Calculations on Ni substituting for Mo at the unstable stacking fault for 1/2[11-1] slip on (112) in cubic Mo in Im-3m, No. 229 with RPBE on r²SCAN geometries (remark: not checked against measurements) yield a segregation energy (on the site nearest the fault plane, negative if bound) of -0.828 eV.

Calculations on ClF3 on unpassivated MgO(100) (coverage 0.71 per nm², intact) with r²SCAN+rVV10 (remark: at best metastable, as a reacted form is lower in r2SCAN+rVV10) yield a net Bader charge on the adsorbate of -0.56 e and a vacuum level shift on adsorption of 0.99 eV.

With r²SCAN+rVV10//rev-vdW-DF2, we obtain for *CH2OH → *HCHO + *H on RuAl(100) (Al-terminated) (remark: not checked against measurements) a reaction energy (each species adsorbed separately) of -0.01 eV.

With ωB97M-V/C-PCM//B3LYP-D4, we obtain for the aqueous oxidation of the Si-Si bond of SiH(GeH3)(SiH3)-SiH3 (a cluster model of SiGe) by peracetic acid (3 further explicit waters, etchant at 1 mol/L, one-step oxidation) (remark: this method missed its lab check) a Gibbs energy of the reactant complex relative to the separated reactants (25 °C) of 36.0 kJ/mol, a Gibbs energy of the transition state relative to the separated reactants (2 Si-O bonds form, Si-Si breaks, O-O breaks and 4 H transfers, 25 °C) of 127.9 kJ/mol and a Gibbs energy of the product complex relative to the separated reactants (25 °C) of -449.9 kJ/mol.

With ωB97M-V//PBE0-D3(BJ), we obtain for the gas-phase reaction [ZnMeI]2 → 2 ZnMeI (remark: not checked against measurements) a dissociation enthalpy at 298 K of 51.5 kJ/mol, a Gibbs energy of reaction at 298 K and 1 bar of 17 kJ/mol, a Gibbs energy of reaction at 500 K and 1 bar of -11 kJ/mol and a Gibbs energy of reaction at 700 K and 1 bar of -39 kJ/mol.

With rev-vdW-DF2, we obtain for atomic Cl surface species on the Si-terminated (111) face of CoSi2 a zero-point energy change on adsorption of 0.03 eV, a net Bader charge on the adsorbate of -0.63 e, a work function change on adsorption (one adsorbate per 1.12 nm²) of -0.04 eV and a highest harmonic wavenumber of the adsorbate of 253 cm-1.

With r²SCAN on r²SCAN+rVV10 geometries, we obtain for an antipolar Pbca ZrO2 (010) slab in vacuum (2 cation layers) (indexed on a 10.1 × 5.3 × 5.1 Å cell, bare) (remark: not checked against measurements; the film left that phase as it relaxed, and what it became depends on the search) an excess energy per surface area (mean of both faces, relative to the crystal) of 1.297 J/m², an energy relative to the bulk monoclinic (P21/c) phase of 1076.4 meV per cation and a magnitude of the difference between its faces' vacuum levels of 0.00 eV.

Calculations on cubic AlNi in Pm-3m, No. 221 (in biaxial tension in (110), equal strains in the plane, free along its normal) with DFT-r2SCAN yield a biaxial modulus (at small strain) of 362 GPa.

Calculations on the reactant complex of the gas-phase reaction Hf(CH3O)3Cp + Si(O)(OSiH3)2 → Hf(OSi(OSiH3)2(cyclo[CHCHCHCHCH]))(CH3O)3 (singlet; second reactant: a molecular model of a silanone, which is an Si=O; surface modeled: silica) with ωB97X-D3(BJ) yield an entropy at 298 K and 1 bar relative to the separated reactants of -221.6 J/(mol K), a Hf-O distance (additional bond between the two reactants) of 2.23 Å, a Hf-O Mayer bond order (additional bond between the two reactants) of 0.38 and a total Hirshfeld charge on the first reactant's atoms of 0.39 e.

With ωB97X-D3(BJ), we obtain for gaseous ScS⁺ (singlet, cation of: scandium monosulfide) a Hirshfeld charge on the Sc atom of 1.23 e and a Hirshfeld charge on the S atom of -0.23 e.

With DFT-r2SCAN, we obtain for a C substitutional on Si next to a H interstitial in α-quartz O2Si in P3221, No. 154 (charge -1, C1 symmetry, atom: the defect's C, with 1 H and 3 O as neighbours) a single-atom (Einstein) wavenumber (stiffest axis, with all other atoms held) of 1244 cm-1, a single-atom (Einstein) wavenumber (middle axis, with all other atoms held) of 909 cm-1 and a single-atom (Einstein) wavenumber (softest axis, with all other atoms held) of 872 cm-1.

With B2GP-PLYP-D3(BJ)//ωB97X-D3(BJ), we obtain for the reaction Ir(C2H4)2(g) + e⁻ → Ir(C2H4)⁺(g) + C2H4(g) + 2e⁻ (remark: not checked against measurements) a thermochemical threshold energy at 0 K of 9.95 eV.

With DFT-r2SCAN, we obtain for an O atom (bonded to 3 Ga and 1 Zn; 3.82 Å from the defect) at interstitial H (charge +1; as a hydroxyl; nearest metals Ga at 2.4 Å, Zn at 2.8 Å, In at 2.8 Å, In at 3.4 Å and In at 3.5 Å) in amorphous In-Ga-Zn oxide (In:Ga:Zn = 2:3:1) (remark: not checked against measurements; a learned potential made the glass; without the cell's charged background, about 0.2 eV higher per unit of positive charge; with the core hole its sign may differ) an initial-state O 1s binding-energy shift (relative to its element's mean in the defect-free film) of 0.37 eV and an initial-state O 1s binding-energy shift (relative to the same atom without the defect) of 0.21 eV.

With r²SCAN on r²SCAN+rVV10 geometries, we obtain for a vacancy of O at the 180° domain wall on (100) in tetragonal PbTiO3 (with a and b clamped to SrTiO3, charge +2, defect at (0.5, 0, 0.5) of the non-polar parent's cell, one defect per 65 Å² of wall, wall moving held flat) (remark: not checked against measurements; uncorrected for its images' field, which can attract the wall) a barrier for the wall to step through the defect (easier direction) of 0.437 eV, a barrier for the wall to step through the defect (harder direction) of 0.437 eV, a highest overall climb for the wall to pass the defect (easier direction) of 0.567 eV and a highest overall climb for the wall to pass the defect (harder direction) of 0.568 eV.

With RPBE, we obtain for a Nb substitutional in hcp Co in P63/mmc, No. 194 (remark: this method missed its lab check) a lowest principal value of the elastic dipole (positive if it expands the crystal) of 7.2 eV, a middle principal value of the elastic dipole (positive if it expands the crystal) of 7.3 eV and a highest principal value of the elastic dipole (positive if it expands the crystal) of 7.3 eV.

Calculations on a pair of neutral Pd and Hg atoms in vacuum (lowest electronic state found, relative to the separate atoms) with scalar-relativistic ωB97M-V (remark: not checked against measurements) yield an interaction energy (0.9 Å apart) of 468.7 eV, an interaction energy (1 Å apart) of 298.0 eV, an interaction energy (1.1 Å apart) of 193.4 eV, an interaction energy (1.2 Å apart) of 127.2 eV, an interaction energy (1.3 Å apart) of 83.76 eV and an interaction energy (1.4 Å apart) of 55.12 eV.

Calculations on SiHI(a) → SiH(a) + I(a) on NiSi(111)-Ni/Si with harmonic transition-state theory on RPBE//rev-vdW-DF2 yield a log10 of the forward rate constant in s⁻¹ (200 °C) of 8.0, a log10 of the forward rate constant in s⁻¹ (300 °C) of 8.9, a log10 of the forward rate constant in s⁻¹ (400 °C) of 9.5 and a log10 of the backward rate constant in s⁻¹ (300 °C, per site at unit coverages) of 1.1.

With r²SCAN+rVV10, we obtain for polar orthorhombic (Pca21) ZrO2 with Lu on 6.25% of the cation sites and compensating vacancies on 1.56% of the O sites ((111) film at -2% biaxial strain, one quasi-random Zr30Lu2O63 cell, single domain, axis 1 the long one and 3 along the polarization as counted from fluorite) (remark: not checked against measurements) an elastic constant C11 of 402 GPa, an elastic constant C22 of 389 GPa, an elastic constant C33 of 378 GPa, an elastic constant C23 of 134 GPa, an elastic constant C13 of 137 GPa and an elastic constant C12 of 176 GPa.

With transition-state theory on rev-vdW-DF2//r²SCAN+rVV10, we obtain for the reaction RuCpEt(CO)2 → Ru(C5H5)Et(CO)* + CO* (RuCpEt(CO)2 = dicarbonyl(cyclopentadienyl)(ethyl)ruthenium) at a full inhibitor layer of (dimethylamino)trimethylsilane (bound by SiMe3(NMe2) → SiC5H14N* + ½ H2; 1.9 per nm²) on bare Ru(0001) (1.57 nm² cell, gas at 10 Pa) (remark: not checked against measurements; from a constrained structure, not a true saddle; the inhibitors move aside, over an unknown barrier; the top may be a constrained point on the way into the layer; with estimated vibrations) a Arrhenius activation energy of the reaction from the adsorbed state (250 °C) of 0.57 eV, a log10 of the rate constant of the reaction from the adsorbed state in s⁻¹ (250 °C) of 6.6, a log10 of the reverse rate constant in s⁻¹ (250 °C) of -8.1 and a log10 of the reaction probability per collision (250 °C) of -8.0.

Calculations on an O atom (bonded to 2 In and 1 Ga; 3.89 Å from the defect) at an O vacancy (charge +2; the missing O was bonded to 3 In and 1 Zn; nearest metals In at 1.8 Å, Zn at 2.2 Å, In at 2.4 Å, In at 2.6 Å and Zn at 3.3 Å) in amorphous InGaZnO4 generated with a cooling rate of 270 K/ps with HSE06 on r²SCAN geometries (remark: such values missed their lab check; a learned potential made the glass; includes a lasting rearrangement of the glass) yield a quadrupole coupling C_Q of ¹⁷O of 6.27 MHz.

With B2GP-PLYP-D3(BJ)//ωB97X-D3(BJ), we obtain for the gas-phase dissociative electron attachment e⁻ + MoCl4(NEtMe) → MoCl3(NEtMe)⁻ + Cl (remark: not checked against measurements) a thermochemical threshold energy at 0 K of 0.51 eV.

With DFT-r2SCAN, we obtain for an In atom (bonded to 6 O at 2.08 to 2.26 Å) in amorphous InGaZnO_x (In/Ga/Zn molar ratio 2/2/1) (defect-free, quenched sample 2) (remark: such values missed their lab check, which had only other elements; a learned potential made the glass) a quadrupole coupling C_Q of ¹¹⁵In of -243 MHz and a field-gradient asymmetry η of 0.84.

Calculations on the reaction CuO(cod)* → Cu(cod)* + O* on Cu(111) (cod: 1,5-cyclooctadiene) with rev-vdW-DF2 (remark: this method puts whole depositions too far uphill) yield a reaction energy (each species adsorbed separately) of 0.14 eV.

Calculations on tetragonal Pd2Si2Sr in I4/mmm, No. 139 with DFT-r2SCAN yield a lattice constant a of 4.308 Å and a lattice constant c of 9.969 Å. As measured, it has a = 4.31, c = 9.876 Å (X-ray powder diffraction).